According to EAM (force field), Ni2CuAl (P4/mmm) (remark: doubtful: it relaxed to a cell whose proportions differ from the given one's by over 8%) has a volume of 12.5 Å³/atom.
At the LDA level, L12 Fe3Ga (Pm-3m) shows a volume of 11.3 Å³/atom. As measured, Fe3Ga (Pm-3m) has a volume of 12.67 Å³/atom (diffraction).
According to CHGNet 0.3.0+D3(BJ) (machine-learned potential), ordered Cd₀.₅Mg₀.₅S (Pmn2₁, orthorhombic) (uniaxially strained by -2.4% along [001]) has a volume of 23.6 Å³/atom.
At the r2SCAN+rVV10 level, HgBr2 (P3m1) shows a volume of 29.3 Å³/atom. When HgBr2 (Cmc21) is measured, the volume is 32.73 Å³/atom (diffraction).
At the r2SCAN level, Ni₃In₂Te₂ (R3̄m, rhombohedral) shows a volume of 19.2 Å³/atom.
At the r2SCAN+rVV10 level, Li2AgZn (P4/mmm) (at 6 GPa) shows a volume of 13.2 Å³/atom.
According to revPBE0, Ca₂MgNP (P4/mmm, tetragonal) has a volume of 19.0 Å³/atom.
According to PET-OMAD-S (machine-learned potential), CaMgPd₂Ge₂ (P3̄m1, trigonal) has a volume of 18.4 Å³/atom.
At the PET-OMAD-S+D3(BJ) (machine-learned potential) level, BaCaAg₄S₄ (C2/m, monoclinic) shows a volume of 20.6 Å³/atom.
At the LDA level, CsVN₂ (Fd3̄m, cubic) shows a volume of 17.5 Å³/atom.
According to PBEsol, ScPdSi (P63/mmc) has a volume of 16.0 Å³/atom.
According to PET-OMat-S (machine-learned potential), YTlSe₂ (P6₃/mmc, hexagonal) ((0001)-plane biaxial strain: -1%) has a volume of 29.1 Å³/atom.